First-principles data

MgLa2Ni4Sb3 (space group P-4m2, No. 115), neutral vacancy on the Sb sublattice (4-fold site), pure-element reservoirs, 30-atom supercell by PBEsol => formation energy 3.9 eV
alpha-zinc orthovanadate, In-for-Zn substitution (site 1 of 2), 1/6 substitution by HSE06 => theoretical largest energy gap near the Fermi level 2.911 eV, theoretical energy gap between occupied and unoccupied states 0.381 eV, net μ_spin per cell 1 μ_B, maximum local spin moment 0.439 μ_B [measured: undoped Zn3V2O8 (Cmce): band gap 2.96 eV (powder, UV-vis absorption edge with integrating sphere)]
LaNiO3 (space group R-3c, No. 167), Li-for-Ni substitution, 1/8 substitution by PBEsol => density of states within about 0.4 eV of the Fermi energy 0.381 states/eV per atom, electron spin polarization in an energy window around E_F -2.32 %, net μ_spin per cell 0.482 μ_B, maximum local spin moment 0.154 μ_B
Fe10GaAl5 (space group C2), neutral Fe vacancy (11-fold site), 32-atom cell, from the pure elements by r²SCAN (remark: doubtful: the cells may differ in a second way, such as a distortion that only some of them made, so their differences needn't come from the stated change) => formation energy 0.1 eV
KRhSeS (space group C2/m, No. 12) by HSE06 => heat of formation -0.9 eV atom⁻¹
ordered AlAs0.625Sb0.375 (space group P1, No. 1), Te-for-Sb substitution (site 3 of 3), 1/6 substitution by PBEsol => ΔE_sub 0.3 eV
Mn2GeI6 (space group P-31m, No. 162), 2D sheet, layer number N = 1 by r2SCAN+rVV10 (remark: not the ground state) => valence band maximum below the vacuum level 6.0 eV
Hf5ZrSn2Ge (space group Amm2, No. 38) by r²SCAN => heat of formation -0.5 eV atom⁻¹
zinc silicate-II, Re-for-Si substitution, 1/4 substitution by PBEsol (remark: doubtful: the moment doesn't fit the electron count, so bands are partly filled on this k-mesh) => theoretical largest energy gap near the Fermi level 2.574 eV, theoretical energy gap between occupied and unoccupied states 0.000 eV [measured: undoped Zn2SiO4 (willemite, R-3): band gap 5.4 eV]
Ca2MgPAs (space group Cmc21, No. 36) by PET-MAD-S 1.6+D3(BJ) (machine-learned potential) => heat of formation -1.3 eV atom⁻¹
SrRuTeO6 (space group P312), neutral Te interstitial, 27-atom cell by HSE12 => theoretical largest energy gap near the Fermi level 1.629 eV, theoretical energy gap between occupied and unoccupied states 1.629 eV, net μ_spin per cell 4 μ_B, maximum local spin moment 1.311 μ_B
Cd2HgSeTe2 (space group C2, No. 5), neutral Hg-on-Te antisite defect, pure-element reservoirs, 24-atom supercell by HSE06 (remark: doubtful: it includes the strain energy of another functional's geometry) => formation energy 1.8 eV
La4Lu2IrTe2 (space group Amm2) by r²SCAN => density of states within about 0.4 eV of the Fermi energy 0.886 states/eV per atom, frequency of the highest optical mode at Γ in the computed cell 147.3 cm^-1
PtNi2Ga(100) surface (space group I-4m2, No. 119), 3.7 Å thin film by PET-OMat-S (machine-learned potential) => surface formation energy 1.8 J/m²
Ti5TaSb2 (space group P-4m2), neutral Ta-on-Ti antisite (site 1 of 2), 32-atom cell, from the pure elements by PET-MAD-S 1.6 (machine-learned potential) => formation energy 0.4 eV
ScAlO3 perovskite (space group Pnma), Mn substituting for Sc, 1 in 8 by DSH (remark: doubtful) => theoretical largest energy gap near the Fermi level 4.434 eV
AgNCO (space group Cmcm, No. 63), Cr-for-Ag substitution, with 25% chromium by LDA+U (remark: doubtful: the moment doesn't fit the electron count, so bands are partly filled on this k-mesh) => net μ_spin per cell 4.05 μ_B, maximum local spin moment 3.805 μ_B
TaPt3Se6Te2 (space group P3m1, No. 156), vanadium-for-Pt substitution (site 1 of 3), 1/9 substitution by r2SCAN+D3(BJ) => a-axis lattice constant 3.739 angstrom, unit-cell edge length c 22.69 angstrom, mean dopant-site bond length (CN = 6) 2.556 angstrom, ΔV/V (per-atom volumes) -1.224 %
Pd2Ag2Zn (space group I4/mmm, No. 139) by r²SCAN => Θ_D (elastic) 272.1 K
antifluorite magnesium germanide, Cl-for-Ge substitution, 1/16 substitution by r2SCAN+D3(BJ) => theoretical largest energy gap near the Fermi level 0.301 eV, theoretical energy gap between occupied and unoccupied states 0.000 eV [measured: undoped Mg2Ge (Fm-3m): band gap 0.54 eV (polycrystal)]
MoSi2-type Au2Al (space group I4/mmm, No. 139), Cu-for-Al substitution, 1/9 substitution by AM05 => density of states within about 0.4 eV of the Fermi energy 0.248 states/eV per atom
HgAlSCl (space group P3m1, No. 156) by GW (G₀W₀@r2SCAN) => theoretical E_gap 3.2 eV
CrGe2F6 (space group P-1, No. 2) by HISS => maximum local spin moment 3.371 μ_B
W4SiSe7 (space group C2/m), middle pair by rMS-RPBEl => theoretical largest energy gap near the Fermi level 0.542 eV, theoretical energy gap between occupied and unoccupied states 0.000 eV